Computed values

[PET-OMAD-S (machine-learned potential)] O4Sc2Zn spinel: volume = 11.8 Å³/atom
[PET-MAD-S 1.6 (machine-learned potential)] As5GaIn5Sb (P3m1): arithmetic mean of the Voigt and Reuss shear moduli = 26.04 GPa, E_VRH = 67.32 GPa, elastic stiffness c11 = 88.53 GPa, elastic stiffness c12 = 38.98 GPa, elastic stiffness c13 = 30.22 GPa, elastic stiffness c33 = 112.4 GPa
[DFT (LDA)] 9R-barium germanate: electron band mass = 0.32 m_0
[MACE-MPA-0 (machine-learned potential)] Ni3SSe2 (Cmcm): formation enthalpy = -0.24 eV/atom
[DFT-r2SCAN] scandium copper gallium oxide ScCu2GaO4 (P-3m1), -1.5% isotropic strain within the (0001) plane: electron band mass = 0.50 m_0
[DFT-PBEsol] zinc blende zirconium carbide: volume = 16.1 Å³/atom [lab value: ZrC (Fm-3m): volume = 12.98 Å³/atom (298 K, diffraction)]
[DFT (LDA)] 1T-lithium titanium disulfide: average DOS within approximately ±0.2 eV of the Fermi level = 0.470 states/eV per atom, avg. Fermi velocity vF = 4.032 10⁵ m/s
[GFN1-xTB (tight binding)] B3 aluminum phosphide, +3% isotropic strain within the (111) plane: strain energy = 16.36 meV per atom, half-trace of the in-plane stress tensor (compression negative) = 3.943 GPa